Relaxed structures from a DFT study of W on Ti's site in Pb2ZrTiO6 (R3m)

They can include metastable forms and reference structures, such as a clean host or a free molecule. Learned potentials proposed many of the starting structures, and made any amorphous part.

A periodic cell (O78Pb26Ti12WZr13, atomic moments summing to 1.8 μB), relaxed in r2SCAN:
130
Lattice="11.4679 -3.3105 4.7477 8.6009 1.6552 -9.4954 2.867 8.2762 9.4954" pbc="T T T"
O 10.001 2.415 -7.618
W 8.603 1.67 -6.34
O 9.998 0.762 -5.303
O 15.746 0.802 -5.309
O 12.895 0.852 -5.314
O 8.608 3.311 -5.272
O 7.115 0.845 -5.228
Pb 11.487 3.346 -4.775
Zr 11.47 0.02 -3.889
Zr 17.233 -0.009 -3.895
Zr 8.598 4.971 -3.888
O 12.97 -0.874 -2.873
O 15.679 -0.881 -2.879
O 17.101 1.748 -2.881
O 11.382 1.763 -2.877
O 7.081 4.073 -2.855
O 10.13 4.137 -2.878
O 12.825 4.063 -2.881
O 18.701 -0.851 -2.81
O 5.633 1.759 -2.844
Pb 14.44 1.636 -2.461
Pb 8.658 1.689 -2.452
Pb 11.469 6.625 -2.443
Ti 14.335 -1.636 -1.516
Ti 5.754 3.328 -1.509
Ti 11.486 3.317 -1.501
Ti 17.208 3.321 -1.508
O 2.825 0.006 -0.562
O 8.627 0.014 -0.579
O 14.372 0.016 -0.585
O 4.26 2.532 -0.572
O 7.136 2.458 -0.564
O 10 2.525 -0.584
O 12.863 2.456 -0.558
O 15.741 2.524 -0.579
O 18.611 2.453 -0.583
O 11.497 4.974 -0.57
O 17.237 4.974 -0.585
O 9.998 7.399 -0.576
O 12.856 7.515 -0.566
Pb 5.774 0.005 -0.034
Pb 11.475 0.013 -0.04
Pb 17.222 -0.002 -0.037
Pb 8.612 4.995 -0.043
Pb 14.325 4.968 -0.031
Zr 2.898 1.687 0.869
Zr 8.607 1.669 0.868
Zr 14.333 1.665 0.868
Zr 11.469 6.647 0.863
Zr 17.214 6.616 0.872
O 11.364 -1.568 1.893
O 7.11 0.729 1.867
O 12.847 0.706 1.868
O 4.412 0.804 1.872
O 10.141 0.823 1.863
O 15.854 0.807 1.87
O 2.818 3.428 1.882
O 8.535 3.413 1.877
O 14.281 3.413 1.87
O 20.012 3.416 1.873
O 9.953 5.715 1.874
O 15.676 5.731 1.863
O 7.264 5.795 1.869
O 12.975 5.76 1.87
O 18.722 5.764 1.882
O 11.387 8.372 1.909
Pb 8.674 -1.654 2.296
Pb 14.438 -1.606 2.282
Pb 5.762 3.324 2.316
Pb 17.227 3.324 2.313
Pb 11.474 3.362 2.296
Pb 8.544 8.245 2.321
Pb 14.472 8.29 2.283
Ti 5.762 0.01 3.244
Ti 11.477 0.024 3.236
Ti 8.6 4.971 3.237
Ti 14.331 4.983 3.241
Ti 20.074 4.971 3.244
O 12.842 -0.893 4.19
O 10.006 -0.782 4.18
O 5.769 1.667 4.171
O 11.508 1.665 4.165
O 17.212 1.671 4.181
O 4.273 4.111 4.18
O 10.007 4.114 4.174
O 15.741 4.118 4.17
O 7.125 4.176 4.166
O 12.876 4.172 4.175
O 18.61 4.169 4.175
O 8.579 6.617 4.186
O 14.354 6.628 4.165
O 20.081 6.626 4.175
Pb 11.685 -3.256 4.516
Pb 8.605 1.638 4.705
Pb 14.353 1.692 4.702
Pb 5.762 6.649 4.713
Pb 17.23 6.647 4.709
Pb 11.483 6.67 4.712
Zr 5.745 3.322 5.626
Zr 11.464 3.338 5.61
Zr 17.192 3.324 5.616
Zr 8.623 8.296 5.614
O 9.982 2.357 6.605
O 12.966 2.43 6.615
O 15.679 2.427 6.619
O 7.279 2.48 6.616
O 5.681 5.069 6.63
O 11.418 5.059 6.637
O 17.188 5.072 6.624
O 4.362 7.426 6.646
O 7.066 7.388 6.628
O 12.826 7.36 6.623
O 10.102 7.391 6.65
Pb 11.533 0.154 7.025
Pb 8.619 5.009 7.06
Pb 14.333 5.034 7.056
Ti 14.352 1.676 7.992
Ti 5.752 6.625 7.973
Ti 11.461 6.64 7.986
O 12.873 0.885 8.925
O 14.347 3.327 8.917
O 7.148 5.776 8.925
O 10.011 5.828 8.944
O 12.872 5.769 8.925
O 15.734 5.838 8.928
O 18.586 5.76 8.937
Pb 11.484 3.328 9.461
Zr 14.338 4.973 10.353
O 12.818 4.072 11.373
O 8.52 6.714 11.373

A periodic cell (O36Pb12Ti5WZr6, charge +2), relaxed in HSE06:
60
Lattice="5.7339 -6.621 -4.7477 -2.867 8.2762 -4.7477 5.7339 6.621 4.7477" pbc="T T T"
O 4.187 2.421 -7.597
W 2.867 1.655 -6.292
O 5.735 -1.66 -5.322
O 4.24 0.868 -5.341
O 2.864 3.24 -5.337
O 1.425 5.805 -5.324
O 4.311 5.792 -5.313
O 7.158 5.8 -5.29
Pb 5.819 3.368 -4.745
Zr 5.765 0.03 -3.872
Zr 2.866 4.959 -3.897
Zr 8.608 4.999 -3.843
O 4.249 -0.91 -2.889
O 7.205 -0.92 -2.862
O 5.714 1.764 -2.869
O 1.329 4.132 -2.878
O 4.398 4.144 -2.876
O 7.096 4.091 -2.87
O 2.86 6.69 -2.87
O 1.51 9.031 -2.865
O 4.21 9.043 -2.865
O 8.607 6.76 -2.84
O 7.28 9.034 -2.84
Pb 5.754 -3.053 -2.503
Pb 0.216 6.539 -2.472
Pb 5.537 6.492 -2.473
Pb 2.867 1.632 -2.397
Pb 8.635 1.708 -2.408
Ti 2.86 -1.655 -1.483
Ti 8.623 -1.649 -1.464
Ti 0.01 3.312 -1.483
Ti 5.738 3.287 -1.475
Ti 2.877 8.312 -1.47
O 2.835 0.002 -0.579
O 8.614 -0.005 -0.559
O 1.414 2.465 -0.559
O 4.302 2.478 -0.556
O 10.056 2.465 -0.553
O 5.723 4.965 -0.577
O 1.438 7.45 -0.571
O 4.301 7.458 -0.575
O 7.238 7.481 -0.589
O 4.306 12.425 -0.554
O 7.161 2.488 -0.549
O 2.866 9.935 -0.55
Pb 0.029 0.063 -0.151
Pb 5.738 0.034 -0.013
Pb 2.882 4.939 -0.001
Pb 8.595 4.89 0.008
Pb 5.656 9.95 0.008
Zr 8.602 1.63 0.902
Zr 2.88 1.658 0.907
Zr 5.709 6.604 0.883
O 2.879 3.405 1.88
O 8.58 3.396 1.87
O 7.24 5.742 1.873
O 4.219 5.75 1.899
O 5.746 8.362 1.875
O 4.362 10.684 1.877
Pb 5.759 3.341 2.323

A periodic cell (O36Pb12Ti5WZr6, charge +1, net moment 1 μB), relaxed in HSE06 with forces of up to 0.14 eV/Å left:
60
Lattice="5.7339 -6.621 -4.7477 -2.867 8.2762 -4.7477 5.7339 6.621 4.7477" pbc="T T T"
O 4.201 2.42 -7.609
W 2.863 1.649 -6.31
O 5.753 -1.684 -5.31
O 4.381 0.882 -5.302
O 2.972 3.321 -5.279
O 1.426 5.823 -5.305
O 4.322 5.822 -5.299
O 7.17 5.808 -5.305
Pb 5.728 3.329 -4.748
Pb 2.882 8.265 -4.749
Zr 5.728 0.041 -3.87
Zr 2.849 4.921 -3.902
Zr 8.593 4.986 -3.857
O 4.244 -0.894 -2.868
O 7.221 -0.923 -2.867
O 1.346 4.111 -2.854
O 7.114 4.085 -2.859
O 2.928 6.698 -2.877
O 8.667 6.725 -2.859
O 1.504 9.014 -2.856
O 4.21 9.066 -2.872
O 5.753 1.77 -2.841
O 4.429 4.169 -2.847
O 7.28 9.092 -2.846
Pb 5.768 -3.108 -2.461
Pb 5.505 6.463 -2.497
Pb 2.819 1.608 -2.408
Pb 8.585 1.729 -2.412
Pb 0.12 6.575 -2.415
Ti 2.865 -1.66 -1.486
Ti 8.618 -1.638 -1.471
Ti 0.007 3.308 -1.487
Ti 5.733 3.292 -1.47
Ti 2.883 8.291 -1.479
O 2.834 0.004 -0.582
O 8.61 0.001 -0.559
O 1.415 2.452 -0.56
O 7.18 2.508 -0.552
O 10.055 2.462 -0.567
O 5.76 4.975 -0.57
O 1.49 7.418 -0.555
O 4.334 7.463 -0.582
O 7.278 7.48 -0.57
O 2.895 9.924 -0.568
O 4.313 12.415 -0.571
O 4.316 2.487 -0.545
Pb 8.584 4.912 0.005
Pb 2.822 4.953 0.008
Pb 5.659 9.941 0.005
Zr 8.61 1.643 0.899
Zr 2.89 1.655 0.889
Zr 5.696 6.596 0.878
O 2.866 3.392 1.886
O 8.584 3.418 1.87
O 4.219 5.743 1.894
O 7.252 5.763 1.868
O 5.776 8.361 1.859
O 4.377 10.674 1.868
Pb 5.756 3.317 2.331
Pb 5.744 6.666 4.625

A periodic cell (O36Pb12Ti5WZr6, net moment 2 μB), relaxed in HSE06 with forces of up to 0.12 eV/Å left:
60
Lattice="5.7339 -6.621 -4.7477 -2.867 8.2762 -4.7477 5.7339 6.621 4.7477" pbc="T T T"
O 4.226 2.411 -7.629
W 2.856 1.662 -6.331
O 5.762 -1.702 -5.299
O 2.916 3.309 -5.262
O 1.411 5.794 -5.298
O 4.306 5.811 -5.313
O 7.156 5.784 -5.321
O 4.344 0.746 -5.245
Pb 2.867 -1.59 -4.75
Pb 5.729 3.352 -4.75
Pb 2.877 8.268 -4.739
Zr 5.721 0.043 -3.877
Zr 2.862 4.936 -3.899
Zr 8.599 4.996 -3.875
O 7.224 -0.933 -2.87
O 5.727 1.772 -2.859
O 1.348 4.086 -2.86
O 7.1 4.091 -2.877
O 4.418 4.156 -2.856
O 2.884 6.709 -2.884
O 1.499 9.028 -2.87
O 4.197 9.069 -2.881
O 7.223 9.094 -2.879
O 4.256 -0.926 -2.84
O 8.618 6.707 -2.847
Pb 5.76 -3.099 -2.456
Pb 2.855 1.638 -2.421
Pb 8.617 1.72 -2.425
Pb 5.618 6.522 -2.438
Pb 0.078 6.625 -2.394
Ti 2.859 -1.659 -1.49
Ti 8.624 -1.634 -1.488
Ti 0.005 3.33 -1.512
Ti 5.734 3.295 -1.483
Ti 2.882 8.29 -1.49
O 2.855 -0.002 -0.584
O 8.6 -0.003 -0.577
O 1.397 2.414 -0.581
O 10.054 2.434 -0.586
O 4.299 2.482 -0.573
O 7.161 2.491 -0.579
O 5.737 4.956 -0.565
O 1.468 7.427 -0.562
O 4.295 7.442 -0.583
O 2.879 9.919 -0.572
O 4.316 12.378 -0.56
O 7.204 7.382 -0.514
Pb -0.015 0.172 -0.137
Pb 2.864 4.989 0.019
Pb 5.71 9.969 -0.012
Zr 2.881 1.659 0.877
Zr 8.595 1.675 0.881
Zr 5.749 6.625 0.859
O 2.864 3.392 1.868
O 8.561 3.415 1.878
O 4.21 5.747 1.878
O 7.238 5.745 1.912
O 5.736 8.357 1.866
O 4.37 10.682 1.876
Pb 5.762 3.324 2.324

A periodic cell (O36Pb12Ti5WZr6, charge -2), relaxed in HSE06 with forces of up to 0.15 eV/Å left:
60
Lattice="5.7339 -6.621 -4.7477 -2.867 8.2762 -4.7477 5.7339 6.621 4.7477" pbc="T T T"
O 4.259 2.384 -7.596
W 2.855 1.647 -6.361
O 5.829 -1.668 -5.3
O 2.954 3.291 -5.274
O 1.364 5.694 -5.277
O 7.1 5.745 -5.29
O 4.242 5.862 -5.344
O 4.264 0.707 -5.226
Pb -0.04 3.435 -4.808
Pb 5.755 3.339 -4.747
Zr 5.671 0.007 -3.9
Zr 2.855 4.948 -3.926
Zr 8.597 5.013 -3.917
O 7.309 -0.802 -2.906
O 5.703 1.76 -2.884
O 1.417 4.001 -2.861
O 7.165 3.998 -2.885
O 4.48 4.221 -2.876
O 2.815 6.709 -2.88
O 4.255 8.965 -2.891
O 1.566 9.138 -2.898
O 7.26 9.134 -2.86
O 4.296 -0.994 -2.805
O 8.565 6.69 -2.783
Pb 5.713 -3.167 -2.429
Pb 2.771 1.693 -2.417
Pb 8.48 1.71 -2.436
Pb 0.025 6.627 -2.374
Pb 5.609 6.593 -2.425
Ti -0.028 3.346 -1.581
Ti 2.853 -1.641 -1.536
Ti 8.616 -1.642 -1.531
Ti 5.699 3.304 -1.525
Ti 2.856 8.293 -1.52
O 2.905 0.005 -0.567
O 8.688 0.002 -0.582
O 1.384 2.364 -0.591
O 7.128 2.417 -0.576
O 4.259 2.541 -0.599
O 10.04 2.469 -0.572
O 5.849 4.948 -0.563
O 4.242 7.369 -0.555
O 1.389 7.517 -0.589
O 2.956 9.929 -0.563
O 4.273 12.412 -0.559
O 7.169 7.429 -0.493
Pb -0.061 0.282 -0.237
Pb 5.726 0.03 0.013
Pb 2.83 5.02 0.012
Pb 8.521 5.033 -0.031
Zr 5.745 6.651 0.825
Zr 2.84 1.654 0.851
Zr 8.615 1.667 0.851
O 2.776 3.397 1.858
O 8.519 3.395 1.882
O 4.277 5.632 1.872
O 7.27 5.769 1.91
O 5.7 8.335 1.905
O 4.441 10.776 1.878
Pb 5.745 3.375 2.323

A periodic cell (O36Pb12Ti5WZr6, charge -2), relaxed in HSE06:
60
Lattice="5.7339 -6.621 -4.7477 -2.867 8.2762 -4.7477 5.7339 6.621 4.7477" pbc="T T T"
O 4.27 2.361 -7.62
W 2.85 1.655 -6.337
O 4.248 5.85 -5.374
O 5.857 -1.645 -5.284
O 3 3.328 -5.316
O 1.383 5.714 -5.325
O 7.087 5.749 -5.314
O 4.309 0.704 -5.239
Pb 2.817 -1.563 -4.74
Pb 5.777 3.321 -4.743
Zr 5.707 0.029 -3.869
Zr 2.866 4.925 -3.93
Zr 8.569 5.025 -3.896
O 7.285 -0.837 -2.887
O 5.703 1.773 -2.867
O 1.459 3.993 -2.897
O 7.154 4.013 -2.875
O 4.474 4.19 -2.883
O 2.859 6.672 -2.929
O 4.247 8.978 -2.89
O 1.547 9.15 -2.924
O 7.232 9.135 -2.881
O 4.301 -1.008 -2.838
O 8.599 6.706 -2.819
Pb 5.705 -3.152 -2.454
Pb 2.731 1.696 -2.443
Pb 8.55 1.772 -2.416
Pb 0.001 6.621 -2.358
Pb 5.558 6.626 -2.418
Pb 2.852 11.556 -2.392
Ti 0 3.365 -1.568
Ti 2.829 8.269 -1.566
Ti 2.847 -1.628 -1.476
Ti 8.597 -1.621 -1.497
Ti 5.695 3.315 -1.488
O 2.976 -0.025 -0.567
O 8.591 -0.032 -0.567
O 1.412 2.26 -0.565
O 7.109 2.418 -0.586
O 9.972 2.362 -0.568
O 4.265 2.551 -0.594
O 5.841 4.927 -0.553
O 2.981 10.055 -0.562
O 4.287 12.484 -0.569
O 4.36 7.343 -0.538
O 7.199 7.41 -0.501
O 1.394 7.47 -0.545
Pb -0.077 0.299 -0.19
Pb 5.71 -0.002 -0.015
Pb 2.811 5.048 0.005
Pb 5.58 9.984 -0.044
Zr 2.852 1.681 0.862
Zr 8.578 1.694 0.864
Zr 5.713 6.621 0.858
O 2.785 3.417 1.842
O 4.39 10.769 1.819
O 8.487 3.404 1.876
O 4.255 5.694 1.909
O 7.329 5.823 1.895
O 5.721 8.341 1.874

A periodic cell (O36Pb12Ti5WZr6, charge -4), relaxed in HSE06 with forces of up to 0.13 eV/Å left:
60
Lattice="5.7339 -6.621 -4.7477 -2.867 8.2762 -4.7477 5.7339 6.621 4.7477" pbc="T T T"
O 4.304 2.338 -7.601
W 2.869 1.641 -6.356
O 5.799 -1.643 -5.328
O 4.213 0.742 -5.251
O 1.353 5.691 -5.289
O 7.119 5.664 -5.323
O 4.268 5.891 -5.279
O 2.901 3.344 -5.227
Pb 2.876 -1.613 -4.769
Pb 0.043 3.412 -4.792
Pb 5.836 3.372 -4.781
Zr 2.877 4.958 -3.952
Zr 5.718 0.015 -3.939
Zr 8.612 5.028 -3.925
O 4.304 -1.04 -2.875
O 7.284 -0.808 -2.88
O 5.613 1.732 -2.887
O 7.16 3.937 -2.883
O 4.292 8.895 -2.896
O 1.566 9.137 -2.897
O 1.393 3.991 -2.842
O 4.435 4.203 -2.841
O 2.701 6.692 -2.847
O 8.513 6.662 -2.809
O 7.3 9.127 -2.826
Pb 0.135 6.584 -2.455
Pb 5.789 -3.217 -2.402
Pb 2.891 1.734 -2.418
Pb 8.586 1.731 -2.413
Pb 5.614 6.606 -2.407
Ti 2.879 -1.65 -1.578
Ti 8.604 -1.634 -1.573
Ti -0.015 3.334 -1.578
Ti 5.733 3.329 -1.564
Ti 2.847 8.296 -1.582
O 2.915 -0.005 -0.599
O 8.721 0.012 -0.593
O 1.349 2.309 -0.561
O 7.12 2.325 -0.566
O 4.256 2.488 -0.583
O 5.825 4.935 -0.565
O 4.217 7.272 -0.569
O 2.931 9.936 -0.579
O 4.272 12.429 -0.589
O 10.009 2.515 -0.521
O 1.381 7.509 -0.546
O 7.062 7.525 -0.489
Pb 0.08 0.205 -0.217
Pb 5.775 0.123 -0.061
Pb 2.904 5.054 -0.019
Zr 8.629 1.648 0.825
Zr 2.856 1.654 0.835
Zr 5.747 6.663 0.819
O 4.283 5.587 1.848
O 2.722 3.378 1.885
O 8.497 3.372 1.864
O 7.29 5.796 1.853
O 4.422 10.767 1.859
O 5.592 8.317 1.951
Pb 5.736 3.366 2.341

A periodic cell (O36Pb12Ti5WZr6, charge -4, net moment 2 μB), relaxed in HSE06:
60
Lattice="5.7339 -6.621 -4.7477 -2.867 8.2762 -4.7477 5.7339 6.621 4.7477" pbc="T T T"
O 4.274 2.32 -7.603
O 1.601 2.541 -7.615
W 2.871 1.624 -6.334
O 5.828 -1.625 -5.332
O 3.037 3.377 -5.281
O 1.381 5.589 -5.303
O 7.052 5.677 -5.315
O 4.241 5.945 -5.341
O 4.23 0.739 -5.237
Pb 5.782 3.308 -4.769
Pb 0.033 3.505 -4.803
Zr 5.742 0.01 -3.9
Zr 2.89 4.963 -3.945
Zr 8.6 5.014 -3.913
O 4.331 -1.044 -2.907
O 7.319 -0.798 -2.89
O 5.584 1.726 -2.862
O 7.206 3.885 -2.931
O 1.45 3.99 -2.906
O 4.463 4.244 -2.904
O 2.702 6.672 -2.859
O 4.339 8.863 -2.913
O 1.528 9.097 -2.935
O 8.455 6.607 -2.78
Pb 5.725 -3.206 -2.407
Pb 2.887 1.738 -2.365
Pb 8.605 1.786 -2.412
Pb 0.19 6.63 -2.42
Pb 5.628 6.587 -2.407
Ti 2.863 -1.598 -1.559
Ti 5.751 3.341 -1.554
Ti -0.003 3.354 -1.571
Ti 2.875 8.32 -1.558
Ti 8.615 -1.63 -1.501
O 8.736 -0.051 -0.577
O 2.898 0.02 -0.571
O 5.892 4.966 -0.556
O 4.248 7.193 -0.552
O 7.061 7.575 -0.556
O 2.904 9.965 -0.613
O 4.175 12.406 -0.593
O 7.139 2.234 -0.535
O 1.342 2.256 -0.497
O 9.948 2.449 -0.548
O 4.169 2.503 -0.548
O 1.307 7.473 -0.546
Pb 0.083 0.251 -0.199
Pb 5.737 0.146 -0.038
Pb 8.593 4.97 -0.004
Pb 2.908 5.076 -0.011
Zr 8.614 1.642 0.842
Zr 5.728 6.668 0.834
Zr 2.867 1.707 0.868
O 8.459 3.375 1.841
O 7.277 5.815 1.799
O 4.404 10.743 1.786
O 2.741 3.405 1.904
O 4.295 5.607 1.88
O 5.631 8.317 1.938
Pb 5.772 3.396 2.342

A periodic cell (O36Pb12Ti5WZr6, charge -2, net moment 4 μB), relaxed in HSE06 with forces of up to 0.10 eV/Å left:
60
Lattice="5.7339 -6.621 -4.7477 -2.867 8.2762 -4.7477 5.7339 6.621 4.7477" pbc="T T T"
O 4.294 2.351 -7.581
W 2.874 1.638 -6.335
O 5.815 -1.638 -5.289
O 3.014 3.404 -5.28
O 1.349 5.704 -5.303
O 7.084 5.705 -5.31
O 4.243 5.945 -5.316
O 4.221 0.76 -5.21
Pb -0.007 3.384 -4.762
Pb 2.887 -1.641 -4.733
Pb 5.787 3.263 -4.747
Zr 5.726 0.018 -3.863
Zr 2.912 4.93 -3.903
Zr 8.582 5.012 -3.887
O 4.284 -1.028 -2.852
O 7.304 -0.809 -2.873
O 7.167 3.927 -2.878
O 1.454 3.984 -2.897
O 2.697 6.691 -2.872
O 4.344 8.867 -2.912
O 1.55 9.14 -2.933
O 7.32 9.158 -2.872
O 5.606 1.752 -2.842
O 4.479 4.23 -2.839
O 8.477 6.624 -2.784
Pb 5.787 -3.2 -2.406
Pb 2.831 1.685 -2.42
Pb 8.636 1.796 -2.431
Pb 0.159 6.642 -2.389
Pb 5.645 6.623 -2.417
Ti 0.006 3.365 -1.559
Ti 2.881 8.325 -1.557
Ti 2.865 -1.637 -1.477
Ti 8.617 -1.615 -1.488
Ti 5.733 3.304 -1.474
O 2.978 -0.028 -0.575
O 8.706 -0.025 -0.577
O 7.095 2.362 -0.559
O 4.251 2.564 -0.583
O 7.073 7.547 -0.554
O 2.951 9.983 -0.594
O 4.243 12.505 -0.595
O 1.386 2.228 -0.539
O 9.945 2.433 -0.547
O 5.892 4.897 -0.532
O 4.271 7.199 -0.535
O 1.297 7.489 -0.516
Pb -0.007 0.244 -0.195
Pb 5.727 0.013 -0.008
Pb 2.861 5.105 -0.01
Zr 5.738 6.632 0.845
Zr 2.86 1.704 0.873
Zr 8.605 1.674 0.867
O 4.394 10.744 1.796
O 2.747 3.402 1.895
O 8.454 3.391 1.874
O 4.306 5.621 1.903
O 7.337 5.848 1.866
O 5.633 8.328 1.899
Pb 5.718 3.36 2.337

A periodic cell (O36Pb12Ti5WZr6, charge +2), relaxed in DD-RSH-CAM with forces of up to 0.11 eV/Å left:
60
Lattice="5.7339 -6.621 -4.7477 -2.867 8.2762 -4.7477 5.7339 6.621 4.7477" pbc="T T T"
O 4.184 2.419 -7.608
W 2.867 1.656 -6.294
O 4.235 0.872 -5.356
O 2.865 3.233 -5.352
O 5.74 -1.664 -5.331
O 1.425 5.808 -5.334
O 4.31 5.796 -5.322
O 7.157 5.8 -5.298
Pb 5.817 3.367 -4.725
Zr 5.768 0.03 -3.867
Zr 2.866 4.962 -3.894
Zr 8.608 5 -3.838
O 4.25 -0.911 -2.895
O 7.206 -0.921 -2.866
O 5.717 1.766 -2.874
O 1.329 4.132 -2.885
O 4.399 4.146 -2.883
O 7.094 4.092 -2.877
O 2.859 6.69 -2.876
O 1.513 9.033 -2.87
O 4.208 9.043 -2.868
O 7.285 9.034 -2.851
O 8.606 6.765 -2.85
Pb 5.753 -3.049 -2.478
Pb 2.867 1.633 -2.374
Pb 8.633 1.707 -2.383
Pb 0.216 6.535 -2.448
Pb 5.534 6.489 -2.447
Ti 2.859 -1.654 -1.484
Ti 8.623 -1.649 -1.463
Ti 0.01 3.311 -1.486
Ti 5.738 3.288 -1.477
Ti 2.877 8.313 -1.47
O 2.837 -0.002 -0.588
O 8.615 -0.008 -0.564
O 1.412 2.465 -0.57
O 4.304 2.479 -0.565
O 7.159 2.488 -0.558
O 10.057 2.466 -0.564
O 5.72 4.961 -0.583
O 1.439 7.449 -0.58
O 4.297 7.455 -0.583
O 7.244 7.486 -0.606
O 2.867 9.931 -0.557
O 4.307 12.426 -0.564
Pb 0.03 0.065 -0.125
Pb 5.738 0.038 0.009
Pb 2.881 4.936 0.02
Pb 8.595 4.893 0.024
Pb 5.657 9.948 0.027
Zr 8.602 1.63 0.907
Zr 2.88 1.658 0.911
Zr 5.705 6.602 0.89
O 2.876 3.406 1.875
O 8.583 3.4 1.862
O 4.216 5.746 1.895
O 7.242 5.741 1.866
O 5.742 8.363 1.867
O 4.365 10.687 1.87
Pb 5.758 3.339 2.352

A periodic cell (O36Pb12Ti5WZr6, charge +1, net moment 1 μB), relaxed in DD-RSH-CAM with forces of up to 0.13 eV/Å left:
60
Lattice="5.7339 -6.621 -4.7477 -2.867 8.2762 -4.7477 5.7339 6.621 4.7477" pbc="T T T"
O 4.203 2.418 -7.617
W 2.866 1.653 -6.307
O 5.756 -1.686 -5.322
O 4.386 0.881 -5.308
O 2.974 3.327 -5.286
O 1.426 5.823 -5.318
O 4.323 5.825 -5.311
O 7.17 5.808 -5.312
Pb 5.728 3.331 -4.73
Pb 2.884 8.265 -4.728
Zr 5.729 0.042 -3.864
Zr 2.847 4.923 -3.898
Zr 8.594 4.987 -3.851
O 4.243 -0.895 -2.873
O 7.223 -0.922 -2.87
O 1.343 4.106 -2.863
O 7.111 4.087 -2.866
O 4.429 4.168 -2.856
O 2.928 6.699 -2.883
O 8.668 6.726 -2.867
O 1.511 9.018 -2.862
O 4.212 9.062 -2.876
O 7.284 9.096 -2.857
O 5.749 1.774 -2.848
Pb 5.501 6.46 -2.475
Pb 5.768 -3.109 -2.437
Pb 2.82 1.61 -2.382
Pb 8.586 1.726 -2.387
Pb 0.117 6.576 -2.391
Ti 2.865 -1.66 -1.488
Ti 8.62 -1.637 -1.471
Ti 0.007 3.307 -1.49
Ti 5.732 3.292 -1.472
Ti 2.883 8.29 -1.48
O 2.834 -0.001 -0.59
O 8.613 -0.002 -0.565
O 1.413 2.452 -0.571
O 4.318 2.487 -0.555
O 7.176 2.507 -0.563
O 10.056 2.465 -0.578
O 5.752 4.971 -0.579
O 1.49 7.421 -0.566
O 4.329 7.457 -0.589
O 7.285 7.486 -0.589
O 2.896 9.919 -0.577
O 4.315 12.416 -0.582
Pb 0.01 0.045 -0.091
Pb 8.586 4.913 0.024
Pb 2.819 4.951 0.028
Pb 5.658 9.939 0.024
Zr 8.61 1.644 0.904
Zr 2.893 1.656 0.893
Zr 5.69 6.592 0.885
O 2.864 3.394 1.879
O 8.585 3.42 1.863
O 4.216 5.738 1.889
O 7.253 5.762 1.859
O 5.769 8.36 1.851
O 4.379 10.675 1.863
Pb 5.755 3.316 2.359

A periodic cell (O36Pb12Ti5WZr6, net moment 2 μB), relaxed in DD-RSH-CAM with forces of up to 0.18 eV/Å left:
60
Lattice="5.7339 -6.621 -4.7477 -2.867 8.2762 -4.7477 5.7339 6.621 4.7477" pbc="T T T"
O 4.235 2.403 -7.642
W 2.85 1.667 -6.331
O 5.766 -1.71 -5.314
O 4.377 0.747 -5.255
O 2.92 3.332 -5.278
O 1.417 5.811 -5.31
O 4.307 5.815 -5.323
O 7.157 5.79 -5.328
Pb 2.872 -1.575 -4.73
Pb 5.719 3.349 -4.73
Pb 2.882 8.254 -4.715
Zr 5.726 0.044 -3.86
Zr 2.856 4.938 -3.883
Zr 8.598 4.993 -3.869
O 4.251 -0.922 -2.855
O 7.238 -0.934 -2.875
O 5.739 1.773 -2.861
O 1.349 4.07 -2.868
O 4.415 4.14 -2.873
O 7.097 4.092 -2.887
O 2.904 6.71 -2.889
O 8.631 6.704 -2.86
O 1.506 9.018 -2.875
O 4.195 9.068 -2.884
O 7.217 9.097 -2.907
Pb 5.763 -3.118 -2.421
Pb 2.84 1.643 -2.395
Pb 8.616 1.727 -2.399
Pb 5.622 6.541 -2.412
Pb 0.04 6.647 -2.357
Ti 2.86 -1.659 -1.485
Ti 8.62 -1.628 -1.489
Ti 0.007 3.326 -1.502
Ti 5.731 3.298 -1.485
Ti 2.878 8.284 -1.486
O 2.853 -0.006 -0.599
O 8.603 -0.003 -0.591
O 1.398 2.418 -0.593
O 10.053 2.443 -0.599
O 4.3 2.481 -0.584
O 7.158 2.498 -0.59
O 5.723 4.953 -0.583
O 1.478 7.42 -0.565
O 4.292 7.445 -0.588
O 2.881 9.917 -0.584
O 4.311 12.394 -0.578
O 7.183 7.377 -0.533
Pb -0.028 0.154 -0.096
Pb 2.857 4.984 0.036
Pb 5.704 9.948 0.019
Zr 2.893 1.657 0.88
Zr 8.58 1.688 0.886
Zr 5.741 6.619 0.867
O 2.862 3.387 1.862
O 8.57 3.422 1.875
O 4.213 5.734 1.874
O 7.25 5.743 1.889
O 5.732 8.356 1.855
O 4.381 10.681 1.863
Pb 5.756 3.331 2.354
